## FeCoB2 in I-4m2, (001) biaxial strain, ε = -2.25%
DFT (LDA) results
computed band gap: 0.00 eV

## InGaAlAs3 in Imm2
DFT-PBE results
volume: 25.5 Å³ per atom

## HfSnSi2O8 in Pm
HSE06@PBE results
computed smallest direct gap: 4.283 eV

## BiVSe4 in P-6m2
PBE+D3(BJ) results
volume: 23.0 Å³ per atom

## Bi2RuFeO6 in R3, shear strain of +6.75% between the [1-100] and [0001] directions
HSE03 results
remark: doubtful
magnetic moment: 0.40 μB per atom

## WVS2Se2 in P-6m2
PBE+D3(BJ) results
density of states within about 0.2 eV of the Fermi level: 0.241 states/eV per atom
spin polarisation near the Fermi level: -6.79 %
largest spin moment on one atom: 0.784 μB

## TiC in P63mc
DFT-r2SCAN results
density of states at the Fermi level: 0.112 states/eV per atom

## TaTiRu2Co2 in Imm2
rev-vdW-DF2 results
density of states within about 0.2 eV of the Fermi level: 1.248 states/eV per atom

## indium monotelluride in P6_3/mmc
r2SCAN+rVV10 results
hole mass (harmonic mean over directions): 0.190 m_e
shear modulus (Hill average): 13.19 GPa
Young's modulus (Hill average): 33.16 GPa
elastic constant C11: 56.26 GPa
elastic constant C12: 17.87 GPa
measured: InTe (tetragonal, I4/mcm): hole mass = 0.26 m_e

## tetradymite-type Sb2SeTe2
DFT (LDA) results
remark: doubtful: it includes the strain energy of another functional's geometry
formation energy: -0.17 eV per atom

## MgCr2O4 in Cmc21
vdW-DF-C09 results
computed band gap: 1.38 eV
measured: MgCr2O4 (Fd-3m): band gap = 2.98 eV (nanostructure)

## ordered InSe0.75S0.25 in P-3m1, P-3m1 ordering, 0% unlike pairs
PET-OMAD-S+D3(BJ) (machine-learned potential) results
formation energy: -0.46 eV per atom

## Mg5S2Se2Te in Imm2
DFT (LDA) results
remark: doubtful
hole mass (harmonic mean over directions): 0.531 m_e

## AuAg in Pmmn, at the lattice parameters of AuCu
DFT-PBEsol results
mean distance to the nearest neighbour: 2.673 Å
mean distance from the Ag site to its 12 nearest neighbours: 2.726 Å

## 2H-tungsten diselenide
PBE0 results
computed smallest direct gap: 2.855 eV
measured: smallest direct gap = 1.78 eV (2H, single crystal, 117 K, A exciton series limit, n = 2 to 5, thickness above 200 nm, exciton absorption series)

## InAl2GaSe6 in R3
DFT (LDA) results
density: 5.555 g/cm³
mean distance to the nearest neighbour: 2.524 Å
lattice constant a: 6.495 Å
lattice constant c: 17.49 Å
mean distance from the Se site to its first shell of neighbours: 2.570 Å

## fcc gold, (001) biaxial strain, ε = -2.25%
EAM (force field) results
energy relative to the unstrained cell: 4.355 meV/atom
mean in-plane stress, positive in tension: -1.966 GPa

## hcp nickel in P6_3/mmc, (0001) biaxial strain, ε = +1.5%
DFT-PBEsol results
lattice constant a: 2.483 Å
lattice constant c: 3.968 Å
density: 9.196 g/cm³
mean distance to the nearest neighbour: 2.448 Å
shortest distance from Ni to its first shell of neighbours: 2.448 Å
longest distance from Ni to its first shell of neighbours: 2.483 Å
measured: unstrained Ni (Fm-3m): density = 8.8 g/cm³; unstrained Ni (α, hcp, P63/mmc): a = 2.495, c = 4.088 Å (298 K)

## TiMoTe4 in P-6m2, +1.5% shear strain between [1-100] and [11-20]
rev-vdW-DF2 results
mean distance to the nearest neighbour: 2.752 Å
shortest distance from Mo to its first shell of neighbours: 2.741 Å
longest distance from Mo to its first shell of neighbours: 2.753 Å

## ordered Sn0.125Ge0.125Si0.75 in R3m
GFN1-xTB (tight binding) results
remark: without LO-TO splitting
highest zone-center phonon: 452 cm⁻¹

## MgPb4S3Se2 in Cm
mBJ results
electron effective mass: 0.29 electron masses

## Ag3In4 in Amm2
DFT-PBE results
volume: 22.7 Å³ per atom

## FeCl2 in R-3m
DFT (LDA) results
volume: 18.7 Å³ per atom
measured: volume = 21.91 Å³/atom (diffraction)

## B5AlN5P in P3m1
DFT-r2SCAN results
density of states within about 0.4 eV of the Fermi level: 0.028 states/eV per atom